[PBE] WTe2, 2D sheet: lattice constant a = 3.567 Å, height between the outermost atoms = 3.638 Å
[MACE-MPA-0 (machine-learned potential)] diamond cubic Si(110) surface, H-passivated thin film, t = 11.6 Å: surface energy relative to the bulk and H2 molecules = 0.021 J/m²
[HSE06@PBE] K2PtC2(11-20) surface (P-3m1, no. 164), t_film = 7.6 Å: electron affinity = 2.19 eV
[r2SCAN+D3(BJ)] Sn2SSe3 (Pc), sheet, 2 layers: hole mass (harmonic mean over directions) = 0.396 m_e
[r²SCAN] ScLaBiFeO6 (R3, no. 146) (remark: not the ground state): net magnetic moment = 0.50 μB/atom
[HSE03] Sn3SiGe2O12 (P2, no. 3): calculated band gap = 3.78 eV
[r²SCAN] CoCuAl2 (P4/mmm, no. 123), neutral antisite Al on the Cu sublattice (AlCu), 32-atom host supercell: density of states within about 0.4 eV of the Fermi level = 0.241 states/eV per atom, spin polarisation near the Fermi level = 3.82 %, net spin moment of the cell = 4.743 μB, largest spin moment on one atom = 0.770 μB
[LAK] WMoRu6 (P-6m2, no. 187): density of states within about 0.4 eV of the Fermi level = 0.967 states/eV per atom
[PBE] C15 ZrV2: lattice constant a = 7.357 Å; vs observed: a = 7.439 Å (C15)
[PBE] full-Heusler Co2FeSi: net magnetic moment = 1.35 μB/atom; vs observed: saturation moment per atom = 1.492 μB (L2_1 Heusler, 5 K, SQUID magnetometry)
[PBE] TiO2 (Pnma, no. 62) (remark: doubtful: it includes the strain energy of another functional's geometry): formation energy = -3.03 eV/atom; vs observed: TiO2 (phase not stated): formation enthalpy = -944.7 kJ/mol (298 K)
[PBE+D3(BJ)] monoclinic InSe (C2/m, no. 12), 2D sheet, 2-layer: electron affinity = 4.00 eV; vs observed: InSe (layered, R3m): electron affinity = 4.45 eV (few layers)